First-principles data

1. LaYGaAl (Amm2): DFT-r2SCAN volume 27 A^3/atom
2. Y3Au2Zn3 (Cmcm): DFT-r2SCAN volume 21 A^3/atom
3. Pd2Cu2Al3 (R-3m): DFT-r2SCAN volume 14 A^3/atom
4. Ti6NbZn (P4/mmm): DFT-r2SCAN volume 17 A^3/atom
5. K2SrBr2Cl2 (C2/m): r2SCAN+rVV10 volume 31 A^3/atom
6. SrCoNiGe2 (I-4m2): DFT-r2SCAN volume 18 A^3/atom
7. Au2SiTe4 (I-42m): r2SCAN+rVV10 volume 29 A^3/atom
8. RbTlPuSe3 (P21/m): r2SCAN+rVV10 volume 32 A^3/atom
9. Cu2InF6 (Pnnm): r2SCAN+U volume 14 A^3/atom
10. MgCo4B4 (P42/nmc): DFT-r2SCAN volume 9 A^3/atom
11. Sr2PdSb (P21/m): r2SCAN+rVV10 volume 31 A^3/atom
12. K6SnF12 (R-3): DFT-r2SCAN volume 19 A^3/atom
13. Mg2Ir2B (Immm): DFT-r2SCAN volume 14 A^3/atom
14. CaBi2S4 (R-3m): r2SCAN+rVV10 volume 25 A^3/atom
15. MgMoSn4 (I4/mcm): DFT-r2SCAN volume 23 A^3/atom
16. LiRhGa5 (P4/mmm): DFT-r2SCAN volume 16 A^3/atom
17. HfTaCo (Fmmm): DFT-r2SCAN volume 16 A^3/atom
18. Cu9Au2Ge (P4/mmm): DFT-r2SCAN volume 13 A^3/atom
19. Bi2RuO5 (P21/c): DFT-r2SCAN volume 15 A^3/atom
20. Tb2Fe17C3 (R-3m): DFT-r2SCAN volume 12 A^3/atom
21. Sr5Sb3 (P63/mcm): r2SCAN+rVV10 volume 36 A^3/atom; vs observed: Sr5Sb3 (Pnma): volume 36.32 Å³/atom (130 K, diffraction)
22. FeNiRh4Ga2 (P4/mmm): DFT-r2SCAN volume 13 A^3/atom
23. TlNp(SO4)2 (C2/m): DFT-r2SCAN volume 16 A^3/atom
24. FrLiZnTe2 (I-4m2): r2SCAN+rVV10 volume 32 A^3/atom